DFT results

crystal, symmetry, system, functional, remark, result, lab value
O2 W1, No. 14, -, PBE, -, volume 10.2 Å³ per atom, volume = 11.09 Å³/atom (diffraction)
L12 Fe3Ga, -, "(111) surface plane, 4.2 Å film", PBEsol, -, work function 4.90 eV, -
Ba1 O6 Pb1 Sn1 Ti1, No. 44, -, PBE, -, hole mass (harmonic mean over directions) 1.044 m_e; highest zone-centre vibration of the computed cell 763.8 cm⁻¹, -
Bi1 In2 Ni6 Sb1, No. 25, -, PBEsol, -, lattice constant a 4.157 Å; lattice constant b 5.126 Å; lattice constant c 7.292 Å; density 9.753 g/cm³; mean distance to the nearest neighbour 2.489 Å; mean distance from In to its 8 nearest neighbours 2.694 Å, -
O7 Sc1 Si2 Y1, No. 5, "substitutional Sb on the Si site (SbSi), 1 in 6", r2SCAN+D3(BJ)-ATM, -, net spin moment of the cell 1 μB; largest spin moment on one atom 0.223 μB, -
Ti, -, "(10-10)-oriented film, about 13 Å thick, with Ta for the outermost Ti", PBEsol, -, work function 4.73 eV, -
ordered AlSb0.8As0.2, No. 82, -, PBE, -, density 4.021 g/cm³; mean distance to the nearest neighbour 2.598 Å; lattice constant a 9.689 Å; lattice constant c 6.131 Å; mean distance from Sb to its 4 nearest neighbours 2.692 Å, -
As1 Nb1 Si1, No. 129, "(100) surface plane, 10.4 Å film", PBE, doubtful: it includes the strain energy of another functional's geometry, surface energy 1.82 J/m², -
ordered In0.5Al0.5N, No. 156, "(11-20) surface plane, 10.0 Å film", PBE, -, electron affinity 4.31 eV, -
Al3 Co1 Rh1 Ru1, No. 38, "neutral Al-site vacancy (VAl) (next to 6 Al, 2 Co, 2 Rh and 4 Ru), 24-atom cell, from the pure elements", PET-MAD-S 1.6 (machine-learned potential), -, formation energy 4.23 eV, -
rock-salt ZrN, No. 225, "(001) surface plane, 20.5 Å film", PBE, -, work function 2.23 eV, ZrN (Fm-3m): work function = 3.9 eV
Hf1 S1 Se1, No. 156, "neutral Se-site vacancy (VSe), 27-atom cell", PBE+D3(BJ), -, calculated widest gap near the Fermi level 0.928 eV; calculated gap between filled and empty levels 0.000 eV, -